According to DD-r2SCANH with spin-orbit coupling, tetragonal Hf2BaRaO6 (P4/mmm, No. 123) has a calculated band gap of 6.05 eV.

According to GW (G₀W₀@r2SCAN), tetragonal CaB2S4 (I-4, No. 82) (start: r²SCAN) has a calculated band gap of 5.10 eV.

At the DFT (r2SCAN) level, K3NdIr2O9 (P63/mmc) (remark: 4f levels left out) shows a calculated band gap of 0.87 eV.

According to r2SCANh, monoclinic TaLuO4 (P21, No. 4) has a calculated band gap of 5.00 eV.

According to DFT (r2SCAN), orthorhombic LuSO5H (Pnma, No. 62) has a calculated band gap of 6.27 eV.

Measurements on Cu2BaGeSe4 (P3221) find a band gap of 1.88 eV (powder). At the HSEsol level, trigonal Cu2BaGeSe4 (P3221, No. 154) shows a calculated band gap of 1.72 eV.

According to hybrid DFT (HSE06), monoclinic W2InLiO8 (C2/c, No. 15) has a calculated band gap of 4.73 eV.

At the GW (G₀W₀@HSE06) level, monoclinic PbCs2BrF5 (Cm, No. 8) shows a calculated band gap of 6.21 eV.

At the PBE0 level, cubic CdHgCs2F6 (Fm-3m, No. 225) shows a calculated band gap of 4.45 eV.

At the evGW0 level, monoclinic Hf2GeO6 (C2/c, No. 15) shows a calculated band gap of 6.38 eV.

At the r2SCAN+rVV10 level, β-Mo8O23 (nonmagnetic calculation) shows a calculated band gap of 0.00 eV.

According to hybrid DFT (HSE06), monoclinic ReCsCl4 (C2/c, No. 15) has a calculated band gap of 3.01 eV.

At the DD-r2SCANH with spin-orbit coupling level, KCu2TaSe4 (Ama2) shows a calculated band gap of 2.90 eV.

According to DD-r2SCANH with spin-orbit coupling, orthorhombic Y(OH)F2·H2O (Pnma, No. 62) has a calculated band gap of 10.43 eV.

According to rev-vdW-DF2, Mg(OH)2 (Cmc21) has a calculated band gap of 4.46 eV.

At the hybrid DFT (HSE06) level, tetragonal AlLiH4 (I-4, No. 82) shows a calculated band gap of 6.39 eV.